DFT results

When the magnesium manganese sulfide MgMn4S6 (R-3, no. 148) (-3.6% biaxial strain in the (0001) plane, other dimensions held) is calculated with GGA-PBEsol, the net moment is 0.01 μB/atom.

When CrP (P63/mmc) (on the lattice of CrAs) is calculated with LDA, the net moment is 1.15 μB/atom.

When intermetallic MnFeCo2Ni4 (Pmm2, no. 25) (+2% uniaxial strain along [100]) is calculated with GGA-PBEsol, the net moment is 1.43 μB/atom.

When AlB2-type chromium diboride (at 8 GPa) is calculated with r²SCAN, the net moment is 0.65 μB/atom.

We ran GGA-PBE on intermetallic RhCo (Pm, no. 6) and found that its net moment is 1.05 μB/atom.

We ran GGA-PBEsol on CsCl-type FeCo and found that its net moment is 2.24 μB/atom. In the lab, it shows a saturation moment per atom of 2.4 μB (nearly complete atomic order).

When MnCdZn2O4 (Pm) is calculated with GGA-PBE, the net moment is 0.61 μB/atom.

When the cadmium cobalt oxide CdCo3O4 (P3m1, no. 156) is calculated with PW91 (remark: not the ground state), the net moment is 1.12 μB/atom.

When intermetallic CoPtPdNi (Pmmm, no. 47) is calculated with LDA, the net moment is 0.84 μB/atom.

We ran HSE03 on pyrochlore Lu2Mn2O7 and found that its net moment is 0.55 μB/atom. Measurements on Lu2Mn2O7 (Fd-3m) find a saturation moment per atom of 0.4727 μB (powder, 5 K, magnetization versus field).

When the chromium zirconium nitride CrZrN2 (P4/mmm, no. 123) is calculated with GGA-PBE, the net moment is 0.72 μB/atom.

We ran GGA-PBE on spinel GeFe2O4 (at 3 GPa) and found that its net moment is 1.14 μB/atom.

When intermetallic Fe3Cu (Cmmm, no. 65) is calculated with GGA-PBEsol, the net moment is 1.68 μB/atom.

When intermetallic FePtNi6 (P4/mmm, no. 123) (-4.5% biaxial strain in the (001) plane) is calculated with GGA-PBEsol, the net moment is 0.79 μB/atom.

We ran HSE on sodium ferrite (NaFeO2) (C2/m, no. 12) (+2% biaxial strain in the (001) plane) and found that its net moment is 0.00 μB/atom. Measurements on unstrained NaFeO2 (R-3m) find a saturation moment per atom of 1.25 μB (in a saturating field, pulsed-field magnetization to 25 T).

We ran r²SCAN on the manganese tin fluoride MnSnF4 (C2/c, no. 15) and found that its net moment is 0.00 μB/atom.

We ran PBE+U on the cesium gadolinium bromide Cs3Gd2Br9 (R-3c, no. 167) and found that its net moment is 1.00 μB/atom.

When intermetallic PtNiCo3 (P3m1, no. 156) is calculated with GGA-PBEsol, the net moment is 1.26 μB/atom.

We ran GGA-PBEsol on the neodymium aluminum gallium oxide Nd2AlGaO6 (R-3, no. 148) (+3% biaxial strain in the (0001) plane, other dimensions held) and found that its net moment is 0.60 μB/atom.

When intermetallic CrFeBi2 (P-3m1, no. 164) is calculated with LDA (remark: doubtful: the run may have ended in a false, metastable or unconverged electronic or spin state), the net moment is 0.00 μB/atom.

We ran revPBE on intermetallic MnFe2 (Cmmm, no. 65) (+1.5% biaxial strain in the (001) plane) and found that its net moment is 1.80 μB/atom.

When WVSSe3 (P3m1, no. 156) (on the lattice of WMoSSe3) is calculated with GGA-PBE, the net moment is 0.15 μB/atom.

We ran rev-vdW-DF2 on bismuth manganite (BiMnO3) (P4mm, no. 99) and found that its net moment is 0.77 μB/atom. Experiment gives BiMnO3 (monoclinic perovskite, C2/c) a saturation moment per atom of 0.72 μB.

We ran LAK on the praseodymium copper carbide PrCu3C2 (P6/mmm, no. 191) and found that its net moment is 0.37 μB/atom.